Simulation summary

LiPbBr<sub>3</sub> (Pm-3m, #221)
functional: SCAN0
volume per atom: 40.4 Å³ per atom

nickel niobate (NiNb<sub>2</sub>O<sub>6</sub>) (Cmmm, #65)
functional: HSE06
remark: not the ground state
volume per atom: 11.3 Å³ per atom
measured: NiNb2O6 (Pbcn): volume = 11.09 Å³/atom (diffraction)

Al<sub>3</sub>Y<sub>3</sub>AgCuZn (P-6, #174)
functional: r2SCAN
volume per atom: 20.1 Å³ per atom

Ca<sub>4</sub>As<sub>2</sub>ClI (R-3m, #166)
functional: PET-OMat-S+D3(BJ) (machine-learned potential)
volume per atom: 27.7 Å³ per atom

Hg<sub>3</sub>MgSTe<sub>3</sub> (R3m, #160)
functional: LDA
volume per atom: 30.2 Å³ per atom

Pt<sub>2</sub>Li (Fd-3m, #227)
functional: SCAN+rVV10
volume per atom: 15.9 Å³ per atom
measured: volume = 18.29 Å³/atom (diffraction)

Rb2PdH6 (Fm-3m), -1% biaxial strain in the (001) plane
functional: PBEsol
volume per atom: 16.6 Å³ per atom

D019 MoCo3 (P63/mmc), -1% uniaxial strain along [1-100]
functional: SevenNet-0 (machine-learned potential)
volume per atom: 11.5 Å³ per atom
measured: unstrained MoCo3 (P63/mmc): volume = 11.69 Å³/atom (diffraction)

C18H10I2O2S2 (P21/c)
functional: rVV10
volume per atom: 12.5 Å³ per atom

ThTlLiSe3 (Cmcm)
functional: r2SCAN
volume per atom: 28.6 Å³ per atom

GeBi2S2Te2 (Imm2)
functional: r2SCAN
volume per atom: 30.6 Å³ per atom

In<sub>4</sub>NAs<sub>3</sub> (P3m1, #156), +1% [0001] uniaxial strain
functional: GFN1-xTB (tight binding)
volume per atom: 24.8 Å³ per atom